monoclinic InGa2Bi3 [No. 10] | r²SCAN | V/N: 27.4 Å3/atom
HfTiS2Se2 [Pm] | r²SCAN+D3(BJ) | V/N: 22.2 Å3/atom
Ba2Pt6SiAs [R-3m] | r²SCAN | V/N: 21.3 Å3/atom
tetragonal Sc5Ir4Ga [No. 123] | PBEsol | V/N: 16.6 Å3/atom
rhombohedral KMnF6 [No. 166] | r²SCAN | V/N: 13.5 Å3/atom
orthorhombic Ga2AsSb [No. 31] | HSE06 | V/N: 25.8 Å3/atom
GaAl3P2As2 [Amm2] | PBEsol | V/N: 21.6 Å3/atom
orthorhombic Rh2CuNiAl2 [No. 42] | SevenNet-l3i5 (machine-learned potential) | V/N: 15.7 Å3/atom
Na2Li2SrP2 [R-3m] | SevenNet-l3i5 (machine-learned potential) | V/N: 21.2 Å3/atom
monoclinic SnPO3F [No. 14] | vdW-DF-cx | V/N: 14.0 Å3/atom; vs observed: volume = 14.88 Å³/atom (diffraction)
monoclinic SrCa3Pd2Ni2As8 [No. 8] | PBEsol | V/N: 19.7 Å3/atom
tetragonal VW8 [No. 139] | MACE-MPA-0 (machine-learned potential) | V/N: 15.8 Å3/atom
hexagonal Ca3Ag3PSb2 [No. 189] | r²SCAN | V/N: 23.4 Å3/atom
monoclinic Y5ZrN6 [No. 12] | SevenNet-0 (machine-learned potential) | V/N: 14.3 Å3/atom
tetragonal FrNa2AsS4 [No. 121] | r²SCAN+D3(BJ) | V/N: 28.4 Å3/atom
monoclinic Ni4AgPdSn8 [No. 12] | MACE-MPA-0 (machine-learned potential) | V/N: 20.2 Å3/atom
orthorhombic U4B3C5 [No. 25] | SevenNet-0 (machine-learned potential) | V/N: 11.6 Å3/atom
tetragonal WRu2Ga [No. 123] | r²SCAN+SOC | V/N: 14.1 Å3/atom
rhombohedral Ba2N [No. 166] | PBEsol | V/N: 33.8 Å3/atom; vs observed: volume = 35.03 Å³/atom (293 K, diffraction)
orthorhombic MgSn2O3 [No. 25] | HSE06+D3 | V/N: 17.4 Å3/atom
monoclinic SrMg2Ti2O7 [No. 8] | r²SCAN | V/N: 11.3 Å3/atom
monoclinic Mo2S3 [No. 11] | r²SCAN | V/N: 16.7 Å3/atom; vs observed: volume = 16.48 Å³/atom (diffraction)
Pb4SnSe2Te3 [Cm] | PBEsol | V/N: 30.9 Å3/atom
tetragonal Ba5Se4Te [No. 87] | r²SCAN | V/N: 38.1 Å3/atom
Y3RuAl3Sn2 [P-62m] | PBEsol | V/N: 21.3 Å3/atom
monoclinic HfZr3Si8 [No. 8] | PET-OMAD-S (machine-learned potential) | V/N: 16.2 Å3/atom
monoclinic Sn2SbTe3Se [No. 5] | r²SCAN | V/N: 33.2 Å3/atom
hexagonal Zr2TiN [No. 194] | PBEsol | V/N: 16.3 Å3/atom
triclinic FeCo2NiPd [No. 2] | PET-OMat-S (machine-learned potential) | V/N: 12.0 Å3/atom
monoclinic Cs2LaBiSe4 [No. 10] | PBEsol | V/N: 34.0 Å3/atom
RbK2Br3 [P1] | PBEsol | V/N: 36.9 Å3/atom
tetragonal PrCu2Ge2 [No. 139] | SevenNet-l3i5 (machine-learned potential) | V/N: 17.9 Å3/atom